First-principles data

## AlV8N9 [R-3m]
r2SCAN results
formation energy: -1.4 eV/atom

## ZnAuF3 [Pca2_1]
r2SCAN results
formation energy: -1.8 eV/atom

## Sr4O2(SO4)S [P1]
r2SCAN results
formation energy: -2.5 eV/atom

## Ga2B3 [P-3]
r2SCAN results
formation energy: 0.2 eV/atom

## HgV2O6 [Pbcn]
r2SCAN results
formation energy: -2.0 eV/atom

## MgVO2 [C2/m]
r²SCAN+U results
formation energy: -2.6 eV/atom

## Cr6B [Cmcm]
r2SCAN results
formation energy: 0.0 eV/atom

## LiMoN2 [P6_3/mmc]
r2SCAN results
formation energy: -0.6 eV/atom
measured: LiMoN2 (R3): formation enthalpy = -390 kJ/mol (high-temperature calorimetry)

## Rh2Pd3Bi4 [P6_3/mmc]
r²SCAN+rVV10 results
formation energy: -0.2 eV/atom

## Al2SnAs2 [R3m]
r²SCAN+rVV10 results
formation energy: -0.4 eV/atom

## RbAgSnBi2 [P2]
r2SCAN results
formation energy: -0.2 eV/atom

## CaFeO3 [Pnma]
r²SCAN+U results
formation energy: -2.2 eV/atom

## NdFeTe3 [Pnma]
HSE06+D3 results
formation energy: -1.0 eV/atom

## CuSc3O6 [P-31m]
r2SCAN results
formation energy: -2.9 eV/atom

## LaO2 [Cmcm]
r2SCAN results
formation energy: -2.8 eV/atom

## Ni2SiO5 [P-1]
r²SCAN+U results
formation energy: -1.8 eV/atom

## Nb4Mn6CoSi [P-3m1]
PBEsol results
formation energy: -0.3 eV/atom

## Mn3Co2Ge5 [P2_1/m]
r2SCAN results
formation energy: -0.1 eV/atom

## NiCr2ZrO6 [P2_1/c]
r²SCAN+U results
formation energy: -2.5 eV/atom

## La2Be2GeSi [P-6m2]
r2SCAN results
formation energy: -0.7 eV/atom

## NiSi9 [Cmcm]
r2SCAN results
formation energy: 0.0 eV/atom

## TiW2O6 [Pbcn]
r²SCAN+U results
formation energy: -2.4 eV/atom

## YNiRuIrPdZn [Cm]
r2SCAN results
formation energy: -0.5 eV/atom

## CoPtSi [Pnma]
r2SCAN results
formation energy: -0.5 eV/atom